Simulation summary

PBE+D3(BJ) gives VW₂NbS₈ [Pmm2] a volume per atom of 17.5 Å3/atom. PBE gives δ-vanadium(V) oxide [C2/c] a volume per atom of 10.6 Å3/atom. In experiments on V2O5 (Pmmn), the volume is 12.91 Å³/atom (diffraction). PET-OMat-S (machine-learned potential) gives NbWMo [P3m1] (at 6 GPa) a volume per atom of 16.2 Å3/atom. PET-OMat-S (machine-learned potential) predicts that InGa3Al2P2As4 [P1] (-2% uniaxial strain along [100]) has a volume per atom of 23.3 Å3/atom. r2SCAN gives GaAl₄As₅ [Cm] a volume per atom of 22.9 Å3/atom. PBEsol gives LuGa₂AlO₆ [R3] a volume per atom of 10.3 Å3/atom. GFN1-xTB (tight binding) gives Pb3Se2Te [C2/c] (-1.6% biaxial strain in the (100) plane) a volume per atom of 27.0 Å3/atom. PBEsol gives In₂GaSb₃ [Imm2] (+1.6% uniaxial strain parallel to [010]) a volume per atom of 32.5 Å3/atom. LDA gives PbTaNb₂O₆ [Amm2] a volume per atom of 12.4 Å3/atom. optB88-vdW gives WRuIrCo [Pmmm] (+1.5% uniaxial strain along [100]) a volume per atom of 13.7 Å3/atom. PET-OMAD-S (machine-learned potential) gives rock-salt scandium nitride (at a pressure of 15 GPa) a volume per atom of 10.4 Å3/atom. In the lab, ScN (Fm-3m) at ambient pressure shows a volume of 10.94 Å³/atom (diffraction). PBEsol predicts that BaPb [Cmcm] (-0.8% biaxial strain in the (001) plane) has a volume per atom of 39.9 Å3/atom. rev-vdW-DF2 gives Ge₂BiInTe₅ [R3m] (at a pressure of 3 GPa) a volume per atom of 28.5 Å3/atom. LDA predicts that zinc telluride (ZnTe) [P6₃mc] (+0.5% uniaxial strain parallel to [0001]) has a volume per atom of 28.0 Å3/atom. In experiments on unstrained ZnTe (F-43m), the volume is 28.08 Å³/atom (diffraction). r2SCAN gives Pt₆Si₅ [P2₁/m] (-1% uniaxial strain parallel to [010]) a volume per atom of 15.3 Å3/atom. r2SCAN predicts that HfMo₃N₄ [P3̄m1] (biaxial ε_∥ = -1.5%, (0001) plane) has a volume per atom of 10.2 Å3/atom.